rev-vdW-DF2 predicts that Tl5Te3 in I4/mcm (+2% biaxial strain in the (100) plane, other dimensions held) has a density of states within about 0.4 eV of the Fermi level of 0.348 states/eV per atom.
DFT (PBEsol) gives NiSc in Pm-3m, No. 221 (biaxial ε∥ = -3%, (001) plane) a volume of 14.7 Å³/atom. In the lab, unstrained NiSc (Pm-3m) shows a volume of 15.94 Å³/atom (diffraction).
MS2 gives InGaAsBi in Pmm2, No. 25 a computed band gap of 0.00 eV.
DFT (PBEsol) predicts that NbTi₃Si₈ in Pmm2, No. 25 (-2% strain applied along the [100] axis) has a volume of 14.0 Å³/atom.
DFT-LDA predicts that rhombohedral perovskite lanthanum gallate has a computed smallest direct gap of 3.674 eV. When LaGaO3 (Pnma) is measured, the band gap is 4.4 eV.
MACE-MPA-0 (machine-learned potential) gives tantalum nitride (TaN) in P6₃/mmc, No. 194 a formation energy of -1.00 eV/atom. Experimentally, TaN (phase not stated) has a formation enthalpy of -58.2 kcal/mol (298 K).
DFT (PBEsol) predicts that B2 TiRu in Pm-3m (-1.6% biaxial strain in the (001) plane) has a density of states within about 0.2 eV of the Fermi level of 0.258 states/eV per atom and a mean Fermi velocity of 7.148 10⁵ m/s.
PET-MAD-S 1.6 (machine-learned potential) gives CsCuZrN₂ in P-4m2, No. 115 a volume of 19.9 Å³/atom.
DFT (PBE) gives a nanosheet of TiSeTe a density of states within about 0.2 eV of the Fermi level of 0.442 states/eV per atom.
GW (G₀W₀@LDA) predicts that ordered In₀.₅Al₀.₅Sb in P-4m2, No. 115 has a computed band gap of 0.87 eV.
DFT (PBEsol) predicts that AgCu₂Au in P3m1, No. 156 (biaxial ε∥ = -2.4%, (10-10) plane) has a volume of 14.1 Å³/atom.
SevenNet-0 (machine-learned potential) gives HfZrRe₂Si₂ in Pm, No. 6 a bulk modulus of 198 GPa.
GW (G₀W₀@PBE) predicts that 4H-tin disulfide (biaxial ε∥ = +0.8%, (0001) plane) has a computed band gap of 1.83 eV. In experiments on unstrained SnS2 (4-layer polytype, P63mc), the band gap is 2.22 eV (optical absorption).
r2SCAN+rVV10 predicts that Pb₂SiGeN₄ in P3m1, No. 156 has a volume of 15.8 Å³/atom.
DFT (PBE) gives ordered ZnS₀.₅Se₀.₅ in Cm, No. 8 a hole mass (harmonic mean over directions) of 0.366 m_e.
DFT (PBE) predicts that PtNiGe₂ in Pmc2₁, No. 26 has a volume of 15.3 Å³/atom.